lead monotelluride (PbTe) in P6₃/mmc
functional: r²SCAN+rVV10
volume: 34 Å³ per atom
measured: PbTe (Fm-3m): volume = 33.90 Å³/atom (diffraction)

Li₃CuS₈ in P2₁/c
functional: r2SCAN
volume: 18 Å³ per atom

AlTi₂O₄ in Fd3̄m
functional: r2SCAN
volume: 10 Å³ per atom

Cu₄ZrSe₄ in P4̄3m
functional: HSE06
volume: 21 Å³ per atom

YGe3 in Cmmm
functional: r2SCAN
volume: 21 Å³ per atom

LiNdTe₅Se in P2₁/m
functional: vdW-DF3-opt2
volume: 29 Å³ per atom

CuPdO₂ in P4₂/mmc
functional: r²SCAN+U
volume: 12 Å³ per atom

rhombohedral perovskite lanthanum orthochromite
functional: r²SCAN+U
volume: 12 Å³ per atom
measured: volume = 11.79 Å³/atom (diffraction)